1. InGaY2N4 (R3m), +3.6% uniaxial strain along [11-20]: r²SCAN lowest optical phonon at the zone centre (negative if imaginary) 34.08 cm⁻¹
2. hcp Hf (P63/mmc), +0.5% biaxial strain in the (10-10) plane: r²SCAN resistivity at 300 K 28.1 μΩ cm [expt.: unstrained Hf (P63/mmc): resistivity = 30.6 μΩ cm (bulk)]
3. KTlS (P3m1): LDA bulk modulus 24 GPa
4. YNi3ZnAl (P2/m): PBEsol bulk modulus 136 GPa
5. BaSrZn2SiAl (P3m1): HSE06 calculated band gap 0.00 eV
6. BaSr2AlO (P4/mmm), on the lattice of BaSr2InO: r²SCAN density of states within about 0.2 eV of the Fermi level 0.842 states/eV per atom, Drude plasma energy (mean over directions) 2.764 eV, Drude plasma energy (in the basal plane) 2.889 eV, Drude plasma energy (along c) 2.493 eV, resistivity times mean free path, ρλ (mean over directions) 22.77 10⁻¹⁶ Ω m², resistivity times mean free path, ρλ (in the basal plane) 20.35 10⁻¹⁶ Ω m²
7. BaSr2ZnSi2O8 (P-3m1), -0.75% biaxial strain in the (11-20) plane: HSE06+BSE refractive index at 589 nm with excitons 1.907
8. RbK2ScBr6 (R3): vdW-DF2 (remark: doubtful) hole mass (harmonic mean over directions) 6.968 m_e
9. HgSe (Pnma), -0.75% biaxial strain in the (100) plane: r2SCAN+D3(BJ) longest distance from Se to its first shell of neighbours 2.629 Å, strain normal to the (100) plane 0.791 %
10. MgY2SiO6 (I4/m), on the lattice of MgLa2SiO6: HSE06 calculated smallest direct gap 5.224 eV
11. Co2CuIn (P4/mmm): HSE06 density of states within about 0.4 eV of the Fermi level 0.243 states/eV per atom, spin polarisation near the Fermi level -10.90 %, highest zone-centre vibration of the computed cell 241.6 cm⁻¹, largest spin moment on one atom 1.990 μB
12. CaCuBiTe3 (P21/m): optB88-vdW (remark: doubtful) hole mass (harmonic mean over directions) 0.645 m_e
13. Al3P2As (P3m1), +1.5% uniaxial strain along [1-100], other dimensions held: PBEsol energy relative to the unstrained cell 2.095 meV/atom, uniaxial stress, positive in tension 2.175 GPa
14. Sc2NS (P63/mmc): PBEsol (remark: without LO-TO splitting) highest zone-center phonon 458 cm-1
15. Pb2Zn2STe3 (Pm): HSE06 calculated band gap 1.13 eV
16. CdCo3Al2 (P4/mmm): AM05 density of states within about 0.2 eV of the Fermi level 0.544 states/eV per atom
17. AlPbO3 (P-31m), -1% uniaxial strain along [11-20]: PET-OMat-S (machine-learned potential) volume 15.6 Å³/atom
18. SnGeSi4 (Imm2): r²SCAN lattice constant a 3.997 Å, lattice constant b 4.002 Å, lattice constant c 17.03 Å, density 3.702 g/cm³, mean distance to the nearest neighbour 2.425 Å, shortest distance from Si to its first shell of neighbours 2.386 Å
19. Sr2CaPd3Si6 (C2/m): r²SCAN density 4.798 g/cm³, mean distance to the nearest neighbour 2.636 Å, lattice constant a 7.095 Å, lattice constant b 12.38 Å, lattice constant c 6.040 Å, β of the conventional cell 113.4 °
20. Au2TiAl (P4/mmm): HSE06 magnetic moment 0.30 μB/atom
21. HgNi (Pm-3m), -2.25% biaxial strain in the (001) plane: HSE06 density of states within about 0.2 eV of the Fermi level 0.421 states/eV per atom, mean Fermi velocity 8.005 10⁵ m/s, energy relative to the unstrained cell -0.278 meV/atom, mean in-plane stress, positive in tension -0.343 GPa
22. ordered AlP0.6As0.4 (Imm2): TASK hole mass (harmonic mean over directions) 0.385 m_e
23. S (C2221), -1.5% biaxial strain in the (001) plane: r2SCAN+D3(BJ) calculated band gap 1.84 eV [expt.: unstrained S (Fddd): band gap = 2.65 eV (298 K)]
24. Bi2Te3 (C2/m): r2SCAN+D3(BJ) volume 34.7 Å³/atom [expt.: Bi2Te3 (R-3m): volume = 33.87 Å³/atom (diffraction)]